Calculated properties

Compound  Space group  System  Functional  Remark  Result  lab value
In2GaAlAs4  P-4m2  on the lattice of In2GaAlSb4  SevenNet-l3i5 (machine-learned potential)  without LO-TO splitting  highest-frequency Γ mode without LO–TO splitting 266 cm^-1  -
NbMo3Se8  Pmm2  +3% uniaxial strain along [001]  PBE+D3(BJ)  doubtful  near-Fermi-level density of states (DOS, window half-width ≈ 0.4 eV) 0.271 states/eV per atom  -
AlGa7P3As5  Cm  -  GFN1-xTB (tight binding)  -  GH 32.26 GPa; Hill-averaged Young's modulus 82.35 GPa  -
PdRuGe  P4/nmm  -  DFT (PBEsol)  -  formation energy per atom -0.1 eV atom⁻¹  -
Mg2SiGeO6  R3  biaxially strained by +0.5% in the (0001) plane  DFT-LDA  -  lattice parameter a 4.845 Å; lattice parameter c 13.45 Å; crystal density 4.468 g/cm3; average distance from each atom to its closest neighbor 1.845 Å; shortest bond length from Si to its first coordination sphere 1.769 Å; d_max from Si to its first coordination shell 1.839 Å  -
Cd5LiO3F5  R3m  -  SevenNet-l3i5+D3(BJ) (machine-learned potential)  -  average volume per atom 15 Å³ per atom  -
FeCoNi  Pmm2  -  SevenNet-l3i5 (machine-learned potential)  -  formation energy per atom 0.0 eV atom⁻¹  -
MoWS3Se  P3m1  -  GFN1-xTB (tight binding)  doubtful: it relaxed to a cell whose proportions differ from the given one's by over 8%  electron effective mass m* 1.02 mₑ  -
Sn3GeO8  C2/m  +3% biaxial strain in the (010) plane  PET-OMat-S (machine-learned potential)  -  elastic strain energy 16.44 meV/atom; mean biaxial stress (tension positive) 6.875 GPa  -
Zr3NbO8  R-3m  at 2.5 gigapascals  DFT (PBEsol)  -  volume change -0.937 %  -
hafnium germanate  Cmmm  biaxially strained by -1% in the (001) plane  DFT-LDA  -  average volume per atom 11 Å³ per atom  unstrained HfGeO4 (I41/a): volume 10.34 Å³/atom (diffraction)
PdIrSi2  Pmn21  biaxially strained by -1.5% in the (001) plane  DFT (PBEsol)  -  near-Fermi-level density of states (DOS, window half-width ≈ 0.2 eV) 0.184 states/eV per atom; elastic strain energy 7.413 meV/atom; mean biaxial stress (tension positive) -5.492 GPa  -
Pb3PSb  Pmm2  -  PET-OMAD-S (machine-learned potential)  -  lowest zone-center optical phonon frequency (negative if imaginary) 30.10 cm^-1  -
CuCdS2  P-4m2  -  DFT-LDA  -  near-Fermi-level density of states (DOS, window half-width ≈ 0.2 eV) 0.783 states/eV per atom; mean Fermi speed 2.998 10⁵ m/s  -
MnCa3Ge2O8  C2/c  -  PBE+U  -  maximum atom-resolved spin moment 4.620 μB  -
ReMoSe4  Cm  -3.6% [100] uniaxial strain, lateral dimensions fixed  rev-vdW-DF2  -  computed band gap 0.0 eV  -
RhCo3Ni4Al8  P4/mmm  -1.2% uniaxial strain along [001]  DFT-LDA  -  near-Fermi-level density of states (DOS, window half-width ≈ 0.4 eV) 0.506 states/eV per atom; elastic strain energy 0.581 meV/atom; uniaxial tensile stress (negative in compression) -1.223 GPa  -
HgGaTe2  R-3m  -  DFT (PBEsol)  -  mean Fermi speed 10.37 10⁵ m/s; isotropically averaged Drude plasma energy 5.484 eV; Drude ħω_p (ab-plane component) 5.478 eV; c-axis unscreened plasma energy 5.497 eV; ρ × λ (directional average) 19.87 10⁻¹⁶ Ω m²; ρλ figure of merit for basal-plane transport 19.79 10⁻¹⁶ Ω m²  -
Sn2Cu  I4/mmm  -  DFT-LDA  -  near-Fermi-level density of states (DOS, window half-width ≈ 0.2 eV) 0.386 states/eV per atom; mean Fermi speed 10.04 10⁵ m/s  -
KNaFe2F7  Imm2  -  PBE+U  -  formation energy per atom -2.8 eV atom⁻¹  -
CdHgBe2S4  P3m1  +1.5% uniaxial strain along [0001]  DFT (PBEsol)  without LO-TO splitting  highest-frequency Γ mode without LO–TO splitting 604 cm^-1  -
K2ClBr  P4mm  -  DFT-LDA  -  hole eff. mass (directional harmonic avg.) 1.006 mₑ  -
RbK5S6  Amm2  biaxially strained by -1.5% in the (100) plane  r2SCAN+D4  -  computed smallest direct gap 2.025 eV  -
Ga2AlAs3  Cc  -  PET-OMat-S (machine-learned potential)  -  bulk elastic modulus 62 GPa  -